formula	space group	system	theory	theoretical energy gap [eV]	experiment
Sc3In3SnGe2Al3	P-1, no. 2	-	r2SCAN	0.00	-
CsRbCd2P2	P4mm, no. 99	+1.6% biaxial strain in the (001) plane, other dimensions held	HSE06	1.13	-
HfMoGe4	C2/m, no. 12	-	HSE03	0.00	-
Sr3Ag2Mg2P4	P-3m1, no. 164	-	HSE06	0.86	-
AgIO3	R3m, no. 160	-	HSE06	3.11	AgIO3 (Pca21): band gap = 3.4 eV (approximate value)
ZrCuAl	Imma	-	AM05	0.00	-
Al8Ga	I4/mmm, no. 139	-	HSE06	0.00	-
InAl3P4	I-42m, no. 121	-	DD-RSH-CAM	2.43	-
HfSn2	Cmcm, no. 63	-2.25% biaxial strain in the (001) plane	HSE06	0.00	-
HfRuRhGa	F-43m, no. 216	+1.5% biaxial strain in the (001) plane	SCAN	0.00	-
BaCuSeF	P4/nmm, no. 129	-	HSE06	2.63	optical gap = 3.0 eV (at about 300 K)
Ag3AsO4	P-43n, no. 218	+2% biaxial strain in the (001) plane	HSE06	1.23	unstrained Ag3AsO4 (P-43n): band gap = 1.55 eV (powder, diffuse reflectance)
Cd4S3Te	R3m, no. 160	-	HISS+SOC	0.68	-
Hf2NiIr	Fm-3m, no. 225	-	HSE06	0.00	-
TiCr5	C2/m, no. 12	-2.4% biaxial strain in the (010) plane	HSEsol	0.00	-
perovskite KZnF3	Pm-3m	+1.5% biaxial strain in the (001) plane	r2SCAN	4.46	-